Calculated properties

Compound & Space group & Case & expt. & Theory & Remark & Result \\
\hline
PrFe$_2$Ge$_2$ & I4/mmm & - & - & r²SCAN & - & minimum anti-site pair energy 1.96 eV \\
Ca$_{32}$MnTi$_7$N$_{32}$ & P1 & - & - & r²SCANh & - & calculated VBM–CBM gap 1.4 eV \\
CrP$_2$ & C2/m & C$_{\mathrm{i}}$ center & - & r²SCAN & - & binding energy for single-C insertion -3.75 eV; relaxation volume Ω$_{rel}$ of an interstitial carbon atom 13.0 Å³; total magnetic moment of the cell with one extra C atom relative to the pristine cell 0.33 μ_B \\
Zn$_2$GeTe$_4$ & I-4 & - & - & HSE06+D3 & - & calculated lowest direct bandgap 1.25 eV; calculated band gap including spin-orbit coupling 0.58 eV; density 5.97 g/cc; energy relative to the most stable decomposition products 22 meV per atom \\
CsBr$_2$F & P4/mmm & (1 1 0)-oriented surface & - & HSE06, as a correction to r²SCAN+rVV10 & - & IP (HSE06) 6.53 eV; hybrid-functional (HSE06) electron affinity at the most stable facet 3.29 eV \\
InAlO$_2$ & Pbca & (1 0 2)-oriented surface & - & r²SCAN & perhaps lowered by a distortion & surface energy per unit area 0.7 J m⁻² \\
Ca$_4$ZnO$_5$ & R-3m & - & - & r²SCAN & - & heat of formation -2.9 eV atom⁻¹ \\
ReSi & P2$_1$3 & - & volume = 13.61 Å³/atom (diffraction) & r²SCAN & - & cell volume per atom 14 Å3/atom \\
fcc Ca & - & - & band gap = 0 eV (fcc, a metal, no gap) & revTPSS & - & calculated VBM–CBM gap 0.0 eV \\
LuGe$_2$ & Cmcm & (0 2 1)-oriented surface & - & r²SCAN & - & surface energy per unit area 1.1 J m⁻² \\
KSr$_2$Si$_4$O$_{10}$F & P-1 & (0 1 0)-oriented surface & - & r²SCAN & perhaps lowered by a distortion & surface energy per unit area 1.3 J m⁻² \\
Ga3AlO6 & R-3 & (12-32) surface & - & HSE06, as a correction to r²SCAN+rVV10 & - & IP (HSE06) 7.92 eV; hybrid-functional (HSE06) electron affinity at the most stable facet 3.06 eV \\
FeB$_{31}$N$_{32}$ & Imm2 & - & - & vdW-DF3-opt2 & - & density 2.42 g/cc; energy relative to the most stable decomposition products 94 meV per atom \\
In7AlBi8 & F-43m & - & - & r²SCAN+rVV10 & - & cell volume per atom 37 Å3/atom \\
Ho$_2$AuZn$_{16}$ & R3m & - & - & r²SCAN & - & heat of formation -0.3 eV atom⁻¹ \\
YAgSnSb & P4/nmm & (1 0 3)-oriented surface & - & r²SCAN & - & surface energy per unit area 0.8 J m⁻² \\
pyrochlore Pb$_2$Ta$_2$O$_7$ & Fd-3m & - & - & HSE06 & - & calculated VBM–CBM gap 2.6 eV \\
orthorhombic HoMnO$_3$ & - & - & - & r²SCAN+U & 4f moments left out & magnetic moment 0.8 Bohr magnetons per atom \\
CuAu-ordered InGaSb$_2$ & - & (1 0 0)-oriented surface & - & r²SCAN & on the GaSb side of (100), C next to Ga, O to Ga and Sb & adsorption energy ΔE$_{ads}$ of CO$_2$ dissociated into neighboring fragments, calculated with r2SCAN 1.05 eV \\
Mg2C & Fm-3m & interstitial P & - & the study of a defect in DD-RSH-CAM (with r²SCAN's lattice and size correction) & - & DD-RSH-CAM donor transition level below the conduction band minimum 0.37 eV; DD-RSH-CAM depth of the defect's deepest level from the nearer band edge 0.37 eV \\
Ca$_2$AlNbO$_6$ & P2$_1$/c & - & - & HSE06 & - & calculated lowest direct bandgap 5.17 eV; calculated band gap including spin-orbit coupling 5.09 eV \\
orthorhombic B5Ba3O14PZn & No. 31 & - & - & r²SCAN & - & high-frequency dielectric constant ε$_∞$ (r2SCAN) 2.88 \\
CuCd$_2$InS$_4$ & I-42m & - & - & DD-r²SCANH with spin-orbit coupling & - & calculated VBM–CBM gap 1.5 eV \\
YGa6 & P4/nbm & - & - & r²SCAN+rVV10 & - & crystal elongation from the Wulff construction 1.22; particle flatness (Wulff model) 1; fractional area of the dominant set of symmetry-equivalent faces on the Wulff polyhedron 44 %; weighted surface energy of the Wulff shape 1.04 J m⁻²; E$_{form}$ (5 nm NP) -0.208 eV atom⁻¹; particle sphericity from the Wulff construction 0.95 \\
La$_3$Ge$_2$Si$_2$ & C2/m & - & - & r²SCAN & - & density 5.85 g/cc; energy relative to the most stable decomposition products -13 meV per atom; cohesive energy 4.99 eV atom⁻¹; electronic density of states at the Fermi level N(E$_F$) 0.35 per eV per atom \\
Pd$_3$Cu$_3$Ga$_2$ & Pmmm & - & - & r²SCAN & - & heat of formation -0.4 eV atom⁻¹ \\
Ni5Zn & Cmmm & (131) surface & - & r²SCAN & - & surface energy per unit area 1.9 J m⁻² \\
Sm$_2$Sn$_2$O$_7$ & Fd-3m & - & - & r²SCAN & 4f moments left out & magnetic moment 0.0 Bohr magnetons per atom \\
W$_{11}$Al$_4$ & P-1 & (0 0 1)-oriented surface & - & r²SCAN & - & surface energy per unit area 3.0 J m⁻² \\
Mg$_{15}$NbSi$_{16}$O$_{48}$ & Cm & (1 1 -1)-oriented surface & - & r²SCAN & perhaps lowered by a distortion & surface energy per unit area 0.9 J m⁻² \\
orthorhombic BaSi$_2$ & - & - & - & the study of doping limits (r²SCAN, against HSE06's band edges) & - & depth of the n-type pinning level below the bottom of the conduction band -0.623 eV \\
MgHg$_2$Cd$_2$Te$_5$ & I-4m2 & - & - & r²SCAN & - & cell volume per atom 35 Å3/atom \\